DFT results

crystal, space group, system, method, computed band gap [eV], measured
TaScS2, #164, +3% biaxial strain in the (11-20) plane, PBE, 0.0, -
GeBi4Te7, P-3m1, -2.25% uniaxial strain along [1-100], rVV10, 0.4, "unstrained GeBi4Te7 (layered, alternating Bi2Te3 quintuple and GeBi2Te4 septuple layers, PbBi4Te7 type, P-3m1): band gap 0.17 eV (single crystal, 23 K, ARPES)"
PbSnMgBr6, #149, -, PBEsol, 1.7, -
Ga4PAsSb2, #8, +1.6% biaxial strain in the (001) plane, HSE06, 1.0, -
zinc-blende GaAs, F-43m, -, HSE06@PBE, 1.2, band gap 1.43 eV (zincblende)
Zr2TiHfO8, #121, +1.5% uniaxial strain along [001], PBEsol, 3.4, -
AgHf2, #65, -, PBE, 0.0, -
MoWO6, #11, -, HSE06@PBE, 2.6, -
alpha-quartz silica, -, -1.2% biaxial strain in the (0001) plane, PBE, 5.7, "unstrained SiO2 (quartz, P3121): band gap 9.0 eV (approximate)"
BN, P-6m2, -1.5% uniaxial strain along [11-20], GLLB-SC, 7.2, unstrained BN (P-6m2): optical gap 6.04 eV (deep-UV cryogenic micro-photoluminescence of the exciton)
W2CoB2, Immm, at 2 GPa, PBEsol, 0.0, -
Ga2SbBr, Cm, -, PBE+D3(BJ), 0.6, -
Ti2SeS, #44, +0.75% biaxial strain in the (100) plane, r2SCAN+SOC, 0.0, -
HZO, #115, -1.6% uniaxial strain along [110], GW (G0W0@PBE), 5.9, -
Pd2CuSn, P-6m2, -, rev-vdW-DF2, 0.0, -
WSnS2Se2, -, 2D sheet, HSE06, 0.0, -